Computed values

Compound  Space group  Functional  Calculated lowest direct bandgap [eV]  experimental value
M-YTaO<sub>4</sub>  -  RPBE  4.261  optical gap 5.0 eV (single crystal, absorption edge from Tauc plots of polarized transmittance)
NaH<sub>2</sub>PO<sub>3</sub>Te  Cm  PBE0@PBE  4.726  -